With Boltzmann equation in r2SCAN, we obtain for MgAs2O6 (space group No. 162) (temperature: 300, grain: 20) a directionally averaged lattice thermal conductivity κL at 300 K from the r2SCAN phonon BTE of 19.64 W/m-K, a lowest directional κL at 300 K (r2SCAN, phonon BTE) of 9.38 W/m-K, a ratio of largest to smallest principal lattice thermal conductivity at 300 K from the phonon Boltzmann equation at the r²SCAN level of 2.64, a mean fractional phonon linewidth at T = 300 K from r²SCAN Boltzmann transport calculations of 0.89 %, a Wigner coherence term as a fraction of the total lattice thermal conductivity at 300 K (r2SCAN, Boltzmann transport) of 1.45 % and a direction-averaged κL (r2SCAN, 300 K, 20 nm grains) of 7 W/m-K. Calculations on VAlO4 (space group No. 148) (temperature: 300) with Boltzmann equation in r2SCAN+rVV10 yield a directionally averaged lattice thermal conductivity κL at 300 K from the r2SCAN phonon BTE of 10.65 W/m-K, a lowest directional κL at 300 K (r2SCAN+vdW) of 3.51 W/m-K, a ratio of largest to smallest principal lattice thermal conductivity at 300 K from the phonon Boltzmann equation at the r²SCAN level of 4.05, a mean fractional phonon linewidth ⟨Γ/ω⟩ at T = 300 K from vdW-corrected r²SCAN of 1.1 % and a Wigner coherence term as a fraction of the total lattice thermal conductivity at 300 K (r2SCAN, Boltzmann transport) of 2.72 %. With Boltzmann equation in r2SCAN+rVV10, we obtain for MgCuAgGeTe4 (space group No. 82) (temperature: 300) a directionally averaged lattice thermal conductivity κL at 300 K from the r2SCAN phonon BTE of 2.32 W/m-K, a lowest directional κL at 300 K (r2SCAN, phonon BTE) of 2.29 W/m-K, a ratio of largest to smallest principal lattice thermal conductivity at 300 K from the phonon Boltzmann equation at the r²SCAN level of 1.02, a mean fractional phonon linewidth at T = 300 K from r²SCAN Boltzmann transport calculations of 2.39 % and a Wigner coherence term as a fraction of the total lattice thermal conductivity at 300 K (r2SCAN, Boltzmann transport) of 2.99 %. With Boltzmann equation in r2SCAN, we obtain for CuLiAs2 (space group No. 33) (temperature: 300) a directionally averaged lattice thermal conductivity κL at 300 K from the r2SCAN phonon BTE of 3.63 W/m-K, a lowest directional κL at 300 K (r2SCAN, phonon BTE) of 3.30 W/m-K, a ratio of largest to smallest principal lattice thermal conductivity at 300 K from the phonon Boltzmann equation at the r²SCAN level of 1.21, a mean fractional phonon linewidth at T = 300 K from r²SCAN Boltzmann transport calculations of 3.43 % and a Wigner coherence term as a fraction of the total lattice thermal conductivity at 300 K (r2SCAN, Boltzmann transport) of 4.66 %. Calculations on Zn2GeON2 (space group No. 119) (temperature: 300, grain: 20) with Boltzmann equation in r2SCAN yield a directionally averaged lattice thermal conductivity κL at 300 K from the r2SCAN phonon BTE of 51.73 W/m-K, a lowest directional κL at 300 K (r2SCAN, phonon BTE) of 42.20 W/m-K, a ratio of largest to smallest principal lattice thermal conductivity at 300 K from the phonon Boltzmann equation at the r²SCAN level of 1.34, a mean fractional phonon linewidth at T = 300 K from r²SCAN Boltzmann transport calculations of 0.60 %, a Wigner coherence term as a fraction of the total lattice thermal conductivity at 300 K (r2SCAN, Boltzmann transport) of 0.27 % and a direction-averaged κL (r2SCAN, 300 K, 20 nm grains) of 9.2 W/m-K. With Boltzmann equation in r2SCAN, we obtain for ZrCuSiAs-type LaZnAsO (space group P4/nmm) (temperature: 300) a directionally averaged lattice thermal conductivity κL at 300 K from the r2SCAN phonon BTE of 5.93 W/m-K, a r2SCAN phonon thermal conductivity κph in the direction of poorest heat conduction at 300 K of 3.07 W/m-K, a lattice thermal conductivity anisotropy κ_max/κ_min at 300 K (r2SCAN) of 2.4, a mean relative phonon linewidth at 300 K (r2SCAN) of 2.0 % and a Wigner coherence term as a fraction of the total lattice thermal conductivity at 300 K (r2SCAN, Boltzmann transport) of 2.39 %. Calculations on Sr3TeO6 (space group No. 14) (temperature: 300) with Boltzmann equation in r2SCAN yield a directionally averaged lattice thermal conductivity κL at 300 K from the r2SCAN phonon BTE of 2.10 W/m-K, a lowest directional κL at 300 K (r2SCAN, phonon BTE) of 1.94 W/m-K, a ratio of largest to smallest principal lattice thermal conductivity at 300 K from the phonon Boltzmann equation at the r²SCAN level of 1.21, a mean relative phonon linewidth at 300 K (r2SCAN) of 3.2 % and an off-diagonal share of κ_lat at 300 K with the r2SCAN meta-GGA of 18 %. With Boltzmann equation in r2SCAN, we obtain for AgCuP4 (space group No. 2) (temperature: 300) a directionally averaged lattice thermal conductivity κL at 300 K from the r2SCAN phonon BTE of 1.09 W/m-K, a mean fractional phonon linewidth at T = 300 K from r²SCAN Boltzmann transport calculations of 4.90 % and a Wigner coherence term as a fraction of the total lattice thermal conductivity at 300 K (r2SCAN, Boltzmann transport) of 16.00 %. With Boltzmann equation in r2SCAN, we obtain for rutile GeO2 (temperature: 300) a directionally averaged lattice thermal conductivity κL at 300 K from the r2SCAN phonon BTE of 46.76 W/m-K, a r2SCAN phonon thermal conductivity κph in the direction of poorest heat conduction at 300 K of 39.0 W/m-K, a ratio of largest to smallest principal lattice thermal conductivity at 300 K from the phonon Boltzmann equation at the r²SCAN level of 1.59, a mean fractional phonon linewidth at T = 300 K from r²SCAN Boltzmann transport calculations of 0.86 % and a Wigner coherence term as a fraction of the total lattice thermal conductivity at 300 K (r2SCAN, Boltzmann transport) of 0.56 %. Experimentally, GeO2 (P42/mnm) has a thermal conductivity of 52.9 W/(m K) (film, 1100 nm, along c, 300 K, time-domain thermoreflectance). Calculations on wurtzite GaP (space group No. 186) (temperature: 300) with Boltzmann equation in r2SCAN yield a directionally averaged lattice thermal conductivity κL at 300 K from the r2SCAN phonon BTE of 108.89 W/m-K, a lowest directional κL at 300 K (r2SCAN, phonon BTE) of 103.73 W/m-K, a ratio of largest to smallest principal lattice thermal conductivity at 300 K from the phonon Boltzmann equation at the r²SCAN level of 1.07, a mean fractional phonon linewidth at T = 300 K from r²SCAN Boltzmann transport calculations of 0.58 % and a Wigner coherence term as a fraction of the total lattice thermal conductivity at 300 K (r2SCAN, Boltzmann transport) of 0.04 %. Experimentally, GaP (cubic, F-43m) has a thermal conductivity of 75.2 W/(m K) (298 K). With Boltzmann equation in r2SCAN+rVV10, we obtain for CdSeS (space group P213) (temperature: 300) a directionally averaged lattice thermal conductivity κL at 300 K from the r2SCAN phonon BTE of 2.12 W/m-K, a lowest directional κL at 300 K (r2SCAN, phonon BTE) of 2.12 W/m-K, a ratio of largest to smallest principal lattice thermal conductivity at 300 K from the phonon Boltzmann equation at the r²SCAN level of 1.00, a mean fractional phonon linewidth at T = 300 K from r²SCAN Boltzmann transport calculations of 2.66 % and a Wigner coherence term as a fraction of the total lattice thermal conductivity at 300 K (r2SCAN, Boltzmann transport) of 8.24 %. With Boltzmann equation in r2SCAN, we obtain for Bi2Au3La3Sb2 (space group No. 199) (temperature: 300) a directionally averaged lattice thermal conductivity κL at 300 K from the r2SCAN phonon BTE of 1.42 W/m-K, a lowest directional κL at 300 K (r2SCAN, phonon BTE) of 1.42 W/m-K, a ratio of largest to smallest principal lattice thermal conductivity at 300 K from the phonon Boltzmann equation at the r²SCAN level of 1.00, a mean fractional phonon linewidth at T = 300 K from r²SCAN Boltzmann transport calculations of 1.55 % and a Wigner coherence term as a fraction of the total lattice thermal conductivity at 300 K (r2SCAN, Boltzmann transport) of 8.87 %. With Boltzmann equation in r2SCAN, we obtain for Ga3La2NaGeAs4O2 (space group No. 11) (temperature: 300) a directionally averaged lattice thermal conductivity κL at 300 K from the r2SCAN phonon BTE of 4.09 W/m-K, a r2SCAN phonon thermal conductivity κph in the direction of poorest heat conduction at 300 K of 1.33 W/m-K, a lattice thermal conductivity anisotropy κ_max/κ_min at 300 K (r2SCAN) of 4.3, a mean relative phonon linewidth at 300 K (r2SCAN) of 1.4 % and a Wigner coherence term as a fraction of the total lattice thermal conductivity at 300 K (r2SCAN, Boltzmann transport) of 6.64 %. With Boltzmann equation in r2SCAN+rVV10, we obtain for Ba2Sn (space group Fm-3m) (temperature: 300) a directionally averaged lattice thermal conductivity κL at 300 K from the r2SCAN phonon BTE of 2.60 W/m-K, a lowest directional κL at 300 K (r2SCAN, phonon BTE) of 2.60 W/m-K, a ratio of largest to smallest principal lattice thermal conductivity at 300 K from the phonon Boltzmann equation at the r²SCAN level of 1.00, a mean fractional phonon linewidth at T = 300 K from r²SCAN Boltzmann transport calculations of 3.18 % and a Wigner coherence term as a fraction of the total lattice thermal conductivity at 300 K (r2SCAN, Boltzmann transport) of 2.51 %. Calculations on SnLa2O5 (space group No. 62) (temperature: 300) with Boltzmann equation in r2SCAN yield a directionally averaged lattice thermal conductivity κL at 300 K from the r2SCAN phonon BTE of 4.67 W/m-K, a r2SCAN phonon thermal conductivity κph in the direction of poorest heat conduction at 300 K of 3.21 W/m-K, a lattice thermal conductivity anisotropy κ_max/κ_min at 300 K (r2SCAN) of 2.2, a mean relative phonon linewidth at 300 K (r2SCAN) of 2.6 % and a Wigner coherence term as a fraction of the total lattice thermal conductivity at 300 K (r2SCAN, Boltzmann transport) of 9.26 %. Calculations on Mg2YBaLi3Sb4 (space group No. 156) (temperature: 300) with Boltzmann equation in r2SCAN yield a directionally averaged lattice thermal conductivity κL at 300 K from the r2SCAN phonon BTE of 2.76 W/m-K, a lowest directional κL at 300 K (r2SCAN, phonon BTE) of 2.02 W/m-K, a ratio of largest to smallest principal lattice thermal conductivity at 300 K from the phonon Boltzmann equation at the r²SCAN level of 1.56, a mean fractional phonon linewidth at T = 300 K from r²SCAN Boltzmann transport calculations of 2.30 % and a Wigner coherence term as a fraction of the total lattice thermal conductivity at 300 K (r2SCAN, Boltzmann transport) of 4.10 %. Calculations on MoO3 (space group No. 197) (temperature: 300) with Boltzmann equation in r2SCAN yield a directionally averaged lattice thermal conductivity κL at 300 K from the r2SCAN phonon BTE of 5.06 W/m-K, a lowest directional κL at 300 K (r2SCAN, phonon BTE) of 5.06 W/m-K, a ratio of largest to smallest principal lattice thermal conductivity at 300 K from the phonon Boltzmann equation at the r²SCAN level of 1.00, a mean fractional phonon linewidth at T = 300 K from r²SCAN Boltzmann transport calculations of 1.79 % and a Wigner coherence term as a fraction of the total lattice thermal conductivity at 300 K (r2SCAN, Boltzmann transport) of 10.65 %. With Boltzmann equation in r2SCAN+rVV10, we obtain for ZnCdHg2S4 (space group No. 31) (temperature: 300) a directionally averaged lattice thermal conductivity κL at 300 K from the r2SCAN phonon BTE of 0.83 W/m-K, a lowest directional κL at 300 K (r2SCAN, phonon BTE) of 0.62 W/m-K, a ratio of largest to smallest principal lattice thermal conductivity at 300 K from the phonon Boltzmann equation at the r²SCAN level of 1.78, a mean fractional phonon linewidth ⟨Γ/ω⟩ at T = 300 K from vdW-corrected r²SCAN of 3.8 % and a Wigner coherence term as a fraction of the total lattice thermal conductivity at 300 K (r2SCAN, Boltzmann transport) of 16.78 %. Calculations on LaSbSiO6 (space group No. 149) (temperature: 300) with Boltzmann equation in r2SCAN yield a directionally averaged lattice thermal conductivity κL at 300 K from the r2SCAN phonon BTE of 8.98 W/m-K, a lowest directional κL at 300 K (r2SCAN, phonon BTE) of 7.63 W/m-K, a ratio of largest to smallest principal lattice thermal conductivity at 300 K from the phonon Boltzmann equation at the r²SCAN level of 1.27, a mean fractional phonon linewidth at T = 300 K from r²SCAN Boltzmann transport calculations of 1.14 % and a Wigner coherence term as a fraction of the total lattice thermal conductivity at 300 K (r2SCAN, Boltzmann transport) of 2.17 %. Calculations on Mg3As2 (space group No. 142) (temperature: 300) with Boltzmann equation in r2SCAN+rVV10 yield a directionally averaged lattice thermal conductivity κL at 300 K from the r2SCAN phonon BTE of 3.21 W/m-K, a lowest directional κL at 300 K (r2SCAN, phonon BTE) of 2.80 W/m-K, a ratio of largest to smallest principal lattice thermal conductivity at 300 K from the phonon Boltzmann equation at the r²SCAN level of 1.22, a mean fractional phonon linewidth ⟨Γ/ω⟩ at T = 300 K from vdW-corrected r²SCAN of 1.4 % and a coherence fraction κC/(κP + κC) at 300 K in vdW-corrected r2SCAN of 13 %. Calculations on Al3GaCaON4 (space group No. 160) (temperature: 300) with Boltzmann equation in r2SCAN yield a directionally averaged lattice thermal conductivity κL at 300 K from the r2SCAN phonon BTE of 54.49 W/m-K, a r2SCAN phonon thermal conductivity κph in the direction of poorest heat conduction at 300 K of 25.1 W/m-K, a ratio of largest to smallest principal lattice thermal conductivity at 300 K from the phonon Boltzmann equation at the r²SCAN level of 2.75, a mean fractional phonon linewidth at T = 300 K from r²SCAN Boltzmann transport calculations of 0.40 % and a Wigner coherence term as a fraction of the total lattice thermal conductivity at 300 K (r2SCAN, Boltzmann transport) of 0.00 %. Calculations on NaAlSn4Ge (space group P1) (temperature: 300) with Boltzmann equation in r2SCAN+rVV10 yield a directionally averaged lattice thermal conductivity κL at 300 K from the r2SCAN phonon BTE of 2.18 W/m-K, a lowest directional κL at 300 K (r2SCAN, phonon BTE) of 1.81 W/m-K, a ratio of largest to smallest principal lattice thermal conductivity at 300 K from the phonon Boltzmann equation at the r²SCAN level of 1.35, a mean fractional phonon linewidth at T = 300 K from r²SCAN Boltzmann transport calculations of 2.54 % and a Wigner coherence term as a fraction of the total lattice thermal conductivity at 300 K (r2SCAN, Boltzmann transport) of 3.21 %. Calculations on AlMgLiF6 (space group No. 149) (temperature: 300, grain: 20) with Boltzmann equation in r2SCAN yield a directionally averaged lattice thermal conductivity κL at 300 K from the r2SCAN phonon BTE of 7.88 W/m-K, a lowest directional κL at 300 K (r2SCAN, phonon BTE) of 7.75 W/m-K, a ratio of largest to smallest principal lattice thermal conductivity at 300 K from the phonon Boltzmann equation at the r²SCAN level of 1.05, a mean fractional phonon linewidth at T = 300 K from r²SCAN Boltzmann transport calculations of 1.75 %, a Wigner coherence term as a fraction of the total lattice thermal conductivity at 300 K (r2SCAN, Boltzmann transport) of 6.30 % and a direction-averaged κL (r2SCAN, 300 K, 20 nm grains) of 4.2 W/m-K. Calculations on ZrGeO4 (space group I41/amd) (temperature: 300) with Boltzmann equation in r2SCAN yield a directionally averaged lattice thermal conductivity κL at 300 K from the r2SCAN phonon BTE of 13.92 W/m-K, a lowest directional κL at 300 K (r2SCAN, phonon BTE) of 13.04 W/m-K, a ratio of largest to smallest principal lattice thermal conductivity at 300 K from the phonon Boltzmann equation at the r²SCAN level of 1.20, a mean fractional phonon linewidth at T = 300 K from r²SCAN Boltzmann transport calculations of 1.37 % and a Wigner coherence term as a fraction of the total lattice thermal conductivity at 300 K (r2SCAN, Boltzmann transport) of 3.67 %. Calculations on In6Cd4Sb12Te (space group No. 217) (temperature: 300) with Boltzmann equation in r2SCAN yield a directionally averaged lattice thermal conductivity κL at 300 K from the r2SCAN phonon BTE of 2.83 W/m-K, a lowest directional κL at 300 K (r2SCAN, phonon BTE) of 2.83 W/m-K, a ratio of largest to smallest principal lattice thermal conductivity at 300 K from the phonon Boltzmann equation at the r²SCAN level of 1.00, a mean fractional phonon linewidth at T = 300 K from r²SCAN Boltzmann transport calculations of 1.73 % and a Wigner coherence term as a fraction of the total lattice thermal conductivity at 300 K (r2SCAN, Boltzmann transport) of 3.85 %. With Boltzmann equation in r2SCAN+rVV10, we obtain for zinc-blende CdTe (space group F-43m) (temperature: 300) a directionally averaged lattice thermal conductivity κL at 300 K from the r2SCAN phonon BTE of 5.58 W/m-K, a lowest directional κL at 300 K (r2SCAN, phonon BTE) of 5.58 W/m-K, a ratio of largest to smallest principal lattice thermal conductivity at 300 K from the phonon Boltzmann equation at the r²SCAN level of 1.00, a mean fractional phonon linewidth ⟨Γ/ω⟩ at T = 300 K from vdW-corrected r²SCAN of 2.7 % and a Wigner coherence term as a fraction of the total lattice thermal conductivity at 300 K (r2SCAN, Boltzmann transport) of 1.59 %. When it is measured, the thermal conductivity is 7.5 W/(m K) (300 K). With Boltzmann equation in r2SCAN, we obtain for SnBaTeO6 (space group No. 149) (temperature: 300) a directionally averaged lattice thermal conductivity κL at 300 K from the r2SCAN phonon BTE of 6.63 W/m-K, a r2SCAN phonon thermal conductivity κph in the direction of poorest heat conduction at 300 K of 3.79 W/m-K, a lattice thermal conductivity anisotropy κ_max/κ_min at 300 K (r2SCAN) of 2.1, a mean relative phonon linewidth at 300 K (r2SCAN) of 1.1 % and a Wigner coherence term as a fraction of the total lattice thermal conductivity at 300 K (r2SCAN, Boltzmann transport) of 2.23 %. Calculations on Mo3Ca2O8 (space group No. 186) (temperature: 300, grain: 20) with Boltzmann equation in r2SCAN yield a directionally averaged lattice thermal conductivity κL at 300 K from the r2SCAN phonon BTE of 7.91 W/m-K, a lowest directional κL at 300 K (r2SCAN, phonon BTE) of 7.58 W/m-K, a ratio of largest to smallest principal lattice thermal conductivity at 300 K from the phonon Boltzmann equation at the r²SCAN level of 1.07, a mean fractional phonon linewidth at T = 300 K from r²SCAN Boltzmann transport calculations of 1.24 %, a Wigner coherence term as a fraction of the total lattice thermal conductivity at 300 K (r2SCAN, Boltzmann transport) of 5.39 % and a direction-averaged κL (r2SCAN, 300 K, 20 nm grains) of 3.1 W/m-K. With Boltzmann equation in r2SCAN, we obtain for ordered Ge0.75Si0.25O2 (space group No. 65) (temperature: 300) a directionally averaged lattice thermal conductivity κL at 300 K from the r2SCAN phonon BTE of 39.39 W/m-K, a r2SCAN phonon thermal conductivity κph in the direction of poorest heat conduction at 300 K of 33.6 W/m-K, a ratio of largest to smallest principal lattice thermal conductivity at 300 K from the phonon Boltzmann equation at the r²SCAN level of 1.42, a mean fractional phonon linewidth at T = 300 K from r²SCAN Boltzmann transport calculations of 0.78 % and a Wigner coherence term as a fraction of the total lattice thermal conductivity at 300 K (r2SCAN, Boltzmann transport) of 1.21 %. Calculations on Zn3Tl2Te4 (space group No. 15) (temperature: 300) with Boltzmann equation in r2SCAN yield a directionally averaged lattice thermal conductivity κL at 300 K from the r2SCAN phonon BTE of 0.50 W/m-K, a lowest directional κL at 300 K (r2SCAN, phonon BTE) of 0.47 W/m-K, a ratio of largest to smallest principal lattice thermal conductivity at 300 K from the phonon Boltzmann equation at the r²SCAN level of 1.19, a mean relative phonon linewidth at 300 K (r2SCAN) of 4.8 % and an off-diagonal share of κ_lat at 300 K with the r2SCAN meta-GGA of 27 %. With Boltzmann equation in r2SCAN, we obtain for Mn2Zn2GeO8 (space group No. 12) (temperature: 300) (remark: without scattering by spins) a directionally averaged lattice thermal conductivity κL at 300 K from the r2SCAN phonon BTE of 12.67 W/m-K, a r2SCAN phonon thermal conductivity κph in the direction of poorest heat conduction at 300 K of 10.04 W/m-K and a lattice thermal conductivity anisotropy κ_max/κ_min at 300 K (r2SCAN) of 1.6. With Boltzmann equation in r2SCAN, we obtain for Ba2GeP4 (space group I-42d) (temperature: 300) a directionally averaged lattice thermal conductivity κL at 300 K from the r2SCAN phonon BTE of 1.76 W/m-K, a lowest directional κL at 300 K (r2SCAN, phonon BTE) of 1.44 W/m-K, a ratio of largest to smallest principal lattice thermal conductivity at 300 K from the phonon Boltzmann equation at the r²SCAN level of 1.33, a mean fractional phonon linewidth at T = 300 K from r²SCAN Boltzmann transport calculations of 2.26 % and a Wigner coherence term as a fraction of the total lattice thermal conductivity at 300 K (r2SCAN, Boltzmann transport) of 12.98 %.